Calculated properties

crystal & symmetry & case & method & V/N [Å³/atom] & measured \\
\hline
ScPt5Sb & #123 & - & hybrid DFT (HSE06) & 17.2 & - \\
Ca2Cu2AsSb & #59 & - & DFT-PBEsol & 20.9 & - \\
AlNi2Cu5 & #12 & 20 GPa & EAM (force field) & 10.6 & - \\
TaRhAu & #107 & biaxially strained by -1.2% in the (001) plane & PET-OMat-S (machine-learned potential) & 16.4 & - \\
LuNiSi & I41md & - & DFT (r2SCAN) & 17.0 & - \\
ZrNbSe2Te2 & P-3m1 & - & r²SCAN+rVV10 & 26.1 & - \\
PbHfSiO5 & C2/c & -1.5% biaxial strain in the (100) plane & MACE-MPA-0 (machine-learned potential) & 13.8 & - \\
CoGa2S4 & P-3m1 & - & rVV10 & 19.7 & - \\
MoPt3Cu2 & #123 & biaxially strained by -1% in the (001) plane & EAM (force field) & 13.8 & - \\
Hf2STe3 & #12 & biaxially strained by +1% in the (100) plane & rev-vdW-DF2 & 29.9 & - \\
RuCu3Ga5 & #119 & 10 GPa & DFT (r2SCAN) & 14.4 & - \\
AlSiO3 & #162 & biaxially strained by +0.5% in the (0001) plane & DFT-PBEsol & 10.9 & - \\
Sc2Al3BN6 & #146 & biaxially strained by +3% in the (0001) plane & DFT (r2SCAN) & 10.9 & - \\
Cu5Au5Sn2 & #3 & 7.5 GPa & HSEsol & 14.8 & - \\
LaAg2Pb2 & #139 & - & SG4 & 25.5 & - \\
gallium sesquiselenide & #169 & biaxially strained by +0.5% in the (10-10) plane & PET-OMat-S (machine-learned potential) & 26.6 & unstrained Ga2Se3 (Cc): volume = 24.56 Å³/atom (diffraction) \\
RbScS2 & #194 & - & DFT (r2SCAN) & 24.3 & RbScS2 (R-3m): volume = 23.98 Å³/atom (293 K, diffraction) \\
Hf2Mo3Fe & #166 & - & SevenNet-l3i5 (machine-learned potential) & 17.2 & - \\
Ti3Sn & #221 & biaxially strained by -1.6% in the (001) plane & hybrid DFT (HSE06) & 17.7 & - \\
Hf3Co4Ge4 & #71 & - & DFT (r2SCAN) & 14.4 & - \\
KCu4As3 & P4/mmm & - & DFT-PBEsol & 18.1 & - \\
TaSnS3Se & #6 & - & rev-vdW-DF2 & 23.0 & - \\
C5H6N2O5 & #2 & biaxially strained by -2.4% in the (001) plane & r²SCAN+D3(BJ) & 8.7 & unstrained C5H6N2O5 (P-1): volume = 9.51 Å³/atom (298 K, diffraction) \\
Al2MoC2 & #187 & - & BEEF-vdW & 11.9 & - \\